DFT results

ferroelectric LiNbO3 [R3c] by DFT-HSE06 => calculated smallest direct gap 5.10 eV [experiment: smallest direct gap 3.8 eV (single crystal, optical absorption)]
CdAlSbTe [#160] by DFT-HSE06 => calculated smallest direct gap 1.70 eV
Fe2AuGaTe4 [#121] by DFT-HSE06 => calculated smallest direct gap 1.73 eV
ZnSnF6 [#148] by DFT-HSE06 => calculated smallest direct gap 6.36 eV
chalcopyrite CdSiAs2 by DFT-HSE06 => calculated smallest direct gap 1.51 eV [experiment: band gap 1.55 eV]
RhSbS [#198] by DFT-HSE06 => calculated smallest direct gap 1.83 eV, calculated E_gap with SO coupling 1.45 eV
CaHgSn2As4 [#82] by DFT-HSE06 => calculated smallest direct gap 0.42 eV
perovskite HoCrO3 by DFT-HSE06 (remark: 4f levels left out) => calculated smallest direct gap 4.51 eV [experiment: band gap 3.26 eV (orthorhombic GdFeO3-type perovskite, powder, 300 K, UV-Vis-NIR absorption)]
monoclinic Zn3(BO3)2 by DFT-HSE06 => calculated smallest direct gap 4.98 eV
HgMoO4 [C2/c] by DFT-HSE06 => calculated smallest direct gap 3.84 eV
trigonal Se by DFT-HSE06 => calculated smallest direct gap 1.73 eV [experiment: smallest direct gap 1.95 eV (at an unstated temperature)]
La2MgNiO6 [#148] by DFT-HSE06 => calculated smallest direct gap 3.04 eV, crystal density 6.71 g cm⁻³, energy above the convex hull of competing phases 25 meV atom⁻¹
Cu2GeTeSe2 [#44] by DFT-HSE06 => calculated smallest direct gap 0.57 eV
1T-ZrS2, no spin by r2SCANh => calculated smallest direct gap 2.59 eV, crystal density 3.59 g cm⁻³ [experiment: ZrS2 (P-3m1): density 3.82 g/cm³ (pycnometry)]
Gd2TeO6 [#19] by DFT-HSE06 => calculated smallest direct gap 5.28 eV, crystal density 7.27 g cm⁻³, energy above the convex hull of competing phases -140 meV atom⁻¹
Mg4VO5 [R-3m] by r2SCAN+U => calculated smallest direct gap 2.69 eV
Ga2Si2O7 [#12] by DFT-HSE06 => calculated smallest direct gap 5.74 eV
ZnTiN2 [#33] by DFT-HSE06 => calculated smallest direct gap 3.97 eV
ScInTe3 [R3m] by DFT-HSE06 => calculated smallest direct gap 1.41 eV, calculated E_gap with SO coupling 0.90 eV
Sr2HgP2 [I4/mmm] by DFT-HSE06 => calculated smallest direct gap 1.74 eV
C2H7B7P2ICl [P21/c] by DFT-HSE06 => calculated smallest direct gap 4.39 eV
ordered K1.5Li1.5P [#166] by DFT-HSE06 => calculated smallest direct gap 2.01 eV
NaCdVO4 [#63] by DFT-HSE06 => calculated smallest direct gap 4.70 eV
V4SiTe4S4 [#216] by DFT-HSE06 => calculated smallest direct gap 0.89 eV